First-principles data

DFT (r2SCAN) gives Ni2PdCu (space group No. 123) a formation energy of 0.0 eV per atom.

r2SCAN+U gives Ni3(PO4)2 (space group Cmce) a formation energy of -2.0 eV per atom.

DFT (r2SCAN) predicts that Ca3Zn2Ge3 (space group No. 63) has a formation energy of -0.6 eV per atom.

As measured, Ba(BrO3)2 (C2/c) has a formation enthalpy of -752.7 kJ/mol (compiled standard thermochemical table). DFT (r2SCAN) predicts that barium bromate (space group No. 43) has a formation energy of -0.7 eV per atom.

DFT (r2SCAN) predicts that CaLa2PtAl3Ge2 (space group Amm2) has a formation energy of -0.9 eV per atom.

r2SCAN+rVV10 predicts that C4H10Hg2O6P2 (space group No. 14) has a formation energy of -0.8 eV per atom.

DFT (r2SCAN) gives Ba2EuReO6 (space group No. 87) a formation energy of -2.8 eV per atom.

DFT (r2SCAN) gives RhPt2Sn4 (space group No. 166) a formation energy of -0.5 eV per atom.